DFT results

zircon-type LuVO₄ by rev-vdW-DF2 -> E_form -3.1 eV atom⁻¹
beta-GaS by PBE0, Reuss's bound, as under hydrostatic pressure -> K0 2 GPa; vs lab value: bulk modulus 37 GPa
Zr-Ir compound ZrIr [Pm3̄m, no. 221] by HSEsol -> a-axis length 3.264 Å; vs lab value: a = 3.318 Å (diffraction)
rock-salt RbI [Fm-3m] by BEEF-vdW -> calculated energy band gap 3.8 eV; vs lab value: band gap 5.8 eV
cubic perovskite BaIrO₃ by r2SCAN -> E_form -1.7 eV atom⁻¹
2H-MoSe₂ by r²SCAN+D3 -> K0 52 GPa; vs lab value: bulk modulus 45.7 GPa
La₄FeSb₂Se₁₀ [Pbcm, no. 57] by r2SCAN -> E_form -1.5 eV atom⁻¹
B2 RhGa by r²SCAN+D4 -> a-axis length 2.992 Å; vs lab value: a = 3.006 Å (B2)